First-principles data

CeFeSi (P4/nmm) (+2.25% biaxial strain in the (001) plane) was studied in PBEsol, where its a-axis length equals 4.082 Å, its c-axis length equals 6.471 Å, its ρ equals 6.900 g/cm³, its mean nearest-neighbour (NN) spacing equals 2.524 Å, its minimum first-shell distance around Fe equals 2.353 Å and its d_max from Fe to its first coordination shell equals 2.353 Å. Experimentally, unstrained CeFeSi (tetragonal, P4/nmm) has a = 4.062, c = 6.752 Å (X-ray diffraction).

monoclinic tetrathiafulvalene (C₆H₄S₄) (+1% biaxial strain in the (001) plane) was studied in PET-OMAD-S+D3(BJ) (machine-learned potential), where its cell volume per atom equals 12 Å3/atom. Experimentally, unstrained C6H4S4 (P21/c) has a volume of 14.38 Å³/atom (290 K, diffraction).

Within rev-vdW-DF2, MoF₅ (C2/m) is found to have an a-axis length of 9.457 Å, a b lattice parameter of 14.24 Å, a c-axis length of 5.010 Å, a ρ of 3.794 g/cm³, a mean nearest-neighbour (NN) spacing of 1.879 Å and a lattice parameter β (conventional cell) of 97.73 degrees. When it is measured, a = 9.65, b = 14.245, c = 5.31 Å (293 K, powder XRD, on the paper's own axes) and the density is 3.5 g/cm³.

Within DD-RSH-CAM, S (C2/c) (+1.5% shear strain between [010] and [001]) is found to have a calculated E_g of 3.4 eV. Measurements on unstrained S (Fddd) find a band gap of 2.5 eV.

Within BEEF-vdW, Ti₆P₃Se₄S₂ (C2/m) is found to have a cell volume per atom of 20 Å3/atom.

Within PBEsol, Sn4PbSe5 (I4/m) (-1.2% uniaxial strain along [100]) is found to have a cell volume per atom of 27 Å3/atom.

Within PBEsol, BaMnAs (P4/nmm) (on the lattice of BaMnP) (remark: doubtful) is found to have a magnetocrystalline anisotropy energy E_MCA (positive favors an easy axis) of 0.130 meV/atom.

Cr₃Ge (Fm3̄m) (-0.5% biaxial strain in the (111) plane) was studied in PBEsol, where its cell volume per atom equals 12 Å3/atom.

Within r2SCAN, PbSn₂ZnTe₄ (Pmm2) (at 0.5 GPa) is found to have an a-axis length of 4.396 Å, a b lattice parameter of 6.314 Å, a c-axis length of 9.065 Å, a ρ of 6.733 g/cm³, a mean nearest-neighbour (NN) spacing of 2.961 Å and a minimum first-shell distance around Te of 2.657 Å.

Within MACE-MPA-0 (machine-learned potential), PbSi3 (P-4m2) is found to have a modulus of rigidity (Hill average) of 22.48 GPa, a modulus of elasticity (Hill average) of 59.55 GPa, a C11 of 86.58 GPa, a C12 of 31.28 GPa, a C13 of 46.89 GPa and a C33 of 89.43 GPa.

Within PBEsol, CaNiSn (P4/nmm) is found to have a N(E) within ~0.2 eV of E_F of 0.723 states/eV per atom.

CaSnC2O6 (R-3) (+1.5% biaxial strain in the (0001) plane) was studied in HSE06 (remark: doubtful), where its hole conductivity effective mass (directional harmonic mean) equals 2.703 m0.